| crystal | space group | case | functional | remark | result | observed |
|---|---|---|---|---|---|---|
| tetragonal Fe | I4/mmm | +1.6% uniaxial strain along [100] | DFT (r2SCAN) | - | net magnetic moment μ 0.00 μ_B/atom | Fe (bct, I4/mmm): saturation moment per atom = 2.2 μB (40 K, 0.8 nm film on MgO(001), Au capped, polarised neutron reflection) |
| hexagonal HfS₂ | P6₃/mmc | - | rev-vdW-DF2 | without LO-TO splitting | highest phonon wavenumber at q = 0 (without LO–TO splitting) 374 cm^-1 | HfS2 (P-3m1): highest zone-centre phonon = 338 cm⁻¹ (Raman at room temperature) |
| monoclinic Mg₆SnZnSe₈ | C2/m | -3% biaxial strain in the (001) plane | MACE-MPA-0 (machine-learned potential) | - | strain energy per atom 14.92 meV atom⁻¹; average in-plane normal stress (+ tensile, − compressive) -3.846 GPa | - |
| monoclinic SnGeSi₄N₈ | Pm | -1.2% uniaxial strain along [100] | DFT (PBE) | - | longest center-to-vertex distance in the Sn coordination polyhedron 2.037 Å; ⟨ε_⊥⟩ 0.289 % | - |
| trigonal CaCd₂P₂ | P3̄m1 | +2% biaxial strain in the (0001) plane, other dimensions held | PET-OMat-S (machine-learned potential) | - | strain energy per atom 8.210 meV atom⁻¹; average in-plane normal stress (+ tensile, − compressive) 2.748 GPa | - |
| orthorhombic Hf₃ZrO₈ | Amm2 | - | DFT (PBE) | doubtful | orientationally averaged effective hole mass (harmonic average) 1.267 m_e | - |
| HfSiO4 | P21 | -1% biaxial strain in the (001) plane | MACE-MPA-0 (machine-learned potential) | - | strain energy per atom -0.033 meV atom⁻¹; average in-plane normal stress (+ tensile, − compressive) -0.101 GPa | - |
| tetragonal TaVSe₅ | I4mm | - | PET-OMAD-S (machine-learned potential) | - | atomic volume 35.9 A^3/atom | - |
| cubic SrCdHf₂O₆ | Fm3̄m | - | DFT (PBEsol) | - | computed electronic band gap 0.00 eV | - |
| rhombohedral KNbO3 | R3m | +2% uniaxial strain along [11-20], other dimensions held | DFT (PBEsol) | - | computed electronic band gap 2.17 eV | - |
| orthorhombic MnFe₇B₄ | Cmm2 | +1.2% biaxial strain in the (001) plane | DFT (PBEsol) | - | electronic density of states near the Fermi level (within about 0.4 eV) 0.914 states/eV per atom; spin polarization around the Fermi energy -1.77 %; maximum local spin moment 1.779 μB; strain energy per atom 3.542 meV atom⁻¹; average in-plane normal stress (+ tensile, − compressive) 5.635 GPa | - |
| CoFeNi6 | Fm-3m | - | DFT (PBEsol) | - | electronic density of states near the Fermi level (within about 0.2 eV) 1.206 states/eV per atom; spin polarization around the Fermi energy -76.28 %; maximum local spin moment 2.810 μB | - |